DFT results

When Mg3La [P63/mmc, No. 194] is calculated with r2SCAN, the density is 3.186 g/cm³, the mean distance to the nearest neighbour is 3.279 Å, the lattice constant a is 6.966 Å, the lattice constant c is 5.255 Å and the mean distance from the Mg site to its 6 nearest neighbours is 3.270 Å.
When RuMnAs4 [P2/m, No. 10] is calculated with PBEsol (remark: without LO-TO splitting), the top optical phonon is 334 cm⁻¹.
We ran OFR2 on LaPdZnGe2 [I-4m2] and found that its volume is 18.9 Å³ per atom.
In experiments on AlAs (F-43m) at ambient pressure, the volume is 22.67 Å³/atom (diffraction). When wurtzite aluminium arsenide (4 GPa) is calculated with GAM, the volume is 22.6 Å³ per atom.
When RhIrMo2 [I4/mmm, No. 139] is calculated with PBEsol, the elastic constant C13 is 218.1 GPa, the elastic constant C33 is 537.2 GPa, the elastic constant C44 is 224.2 GPa, the Drude plasma energy (mean over directions) is 7.416 eV, the Drude plasma energy (in the basal plane) is 7.632 eV and the Drude plasma energy (along c) is 6.965 eV.
We ran optB88-vdW on gamma-TiAl [P4/mmm] (-2% uniaxial strain along [001]) and found that its lowest optical phonon at the zone centre (negative if imaginary) is 258.1 cm⁻¹.
We ran vdW-DF3-opt2 on GaNaGeSe2S2 [C2, No. 5] and found that its energy of formation is -0.69 eV per atom.
When Ag2Mg2In2TeSe5 [P1] is calculated with PET-OMat-S (machine-learned potential) (remark: without LO-TO splitting), the top optical phonon is 279 cm⁻¹.
We ran HSE06 on Hf2Mn3Ga [R-3m] (+0.5% biaxial strain in the (0001) plane) and found that its lowest optical phonon at the zone centre (negative if imaginary) is 115.4 cm⁻¹.
We ran PBEsol on Al2GaN3 [Imm2, No. 44] (biaxially strained by +1% in the (001) plane) and found that its energy relative to the unstrained cell is 1.675 meV/atom and its mean in-plane stress, positive in tension is 2.572 GPa.
We ran r2SCAN on CaMg2PdPt [Cmcm] and found that its volume is 20.6 Å³ per atom.
We ran r2SCAN on HfAg2BaSe4 [I222, No. 23] and found that its bulk modulus is 33 GPa.
When CsRbK2Br4 [P2/m] is calculated with HSE06, the volume is 41.4 Å³ per atom.
When molybdenum dinitride [P-6m2, No. 187] is calculated with B1WC, the volume is 9.2 Å³ per atom.
When CdRu2Hf [P4/mmm, No. 123] is calculated with HSE06, the net moment is 0.25 μB per atom.
When AlWMo [Fmm2, No. 42] is calculated with r2SCAN, the density is 10.96 g/cm³, the mean distance to the nearest neighbour is 2.678 Å, the lattice constant a is 4.586 Å, the lattice constant b is 13.78 Å, the lattice constant c is 8.828 Å and the mean distance from the Mo site to its 14 nearest neighbours is 2.900 Å.
When MgCaTe2 [R-3m, No. 166] (biaxially strained by -1.2% in the (0001) plane) is calculated with MACE-MPA-0 (machine-learned potential), the volume is 29.0 Å³ per atom.
We ran PBEsol on CdZn5S4Se2 [P3m1] and found that its elastic constant C13 is 43.52 GPa, its elastic constant C33 is 130.9 GPa, its elastic constant C44 is 23.67 GPa, its Poisson's ratio (Hill average) is 0.322, its longitudinal speed of sound in a polycrystal is 4.756 km/s and its transverse speed of sound in a polycrystal is 2.438 km/s.
When Sr3SSe2 [Immm, No. 71] is calculated with PBEsol+D3(BJ) (remark: doubtful), the mean electron mass is 0.35 electron masses.
When Al5As4Sb [I-4, No. 82] is calculated with r2SCAN, the volume is 24.1 Å³ per atom.
We ran PBEsol on RuCuP [F-43m] and found that its lowest optical phonon at the zone centre (negative if imaginary) is 221.3 cm⁻¹, its electron-phonon coupling constant λ is 0.441 and its electrons' mean free path at 300 K is 6.085 nm.
We ran r2SCAN on AlMo5 [Cmmm, No. 65] (fixed Ta5Al cell) and found that its mean distance to the nearest neighbour is 2.821 Å and its mean distance from the Mo site to its first shell of neighbours is 3.006 Å.
We ran r2SCAN+D3(BJ) on Mg2SrSe3 [Immm, No. 71] and found that its mean electron mass is 0.20 electron masses.
We ran optB88-vdW on PtSeTe [P-3m1, No. 164] ([1-100] axis strained uniaxially by -2.25%) and found that its calculated band gap is 0.00 eV.
When lithium hexahydridoplatinate(IV) [Fm-3m, No. 225] (biaxially strained by +1.2% in the (001) plane) is calculated with r2SCAN, the energy relative to the unstrained cell is 0.515 meV/atom and the mean in-plane stress, positive in tension is 0.811 GPa.
We ran r2SCAN on Ag2PdY3 [P4/mmm, No. 123] (0.5 GPa) and found that its change in volume is -0.621 %.
When Al4PSb3 [I-42m, No. 121] is calculated with MACE-MPA-0 (machine-learned potential), the lowest optical phonon at the zone centre (negative if imaginary) is 75.23 cm⁻¹.
We ran OFR2 on Al2GaIn2N5 [R3m, No. 160] ([1-100] axis strained uniaxially by +2%) and found that its calculated band gap is 0.75 eV.
We ran r2SCAN+D3(BJ) on Pt2ZrSe4Te2 [P3m1, No. 156] (remark: without LO-TO splitting) and found that its top optical phonon is 250 cm⁻¹.
We ran PBEsol on AlNiTi [P63/mmc, No. 194] and found that its energy of formation is -0.52 eV per atom.
When MgZn3Hg2O6 [Pm] is calculated with r2SCAN+D3(BJ)-ATM, the energy of formation is -1.40 eV per atom.
Experimentally, unstrained Li3TaO4 (alloy, Fm-3m) has a smallest direct gap of 4.95 eV (diffuse reflectance). When trilithium tantalate [C2/m, No. 12] ((001)-plane biaxial strain: -3%, cell clamped out of plane) is calculated with r2SCAN, the calculated smallest direct gap is 2.822 eV.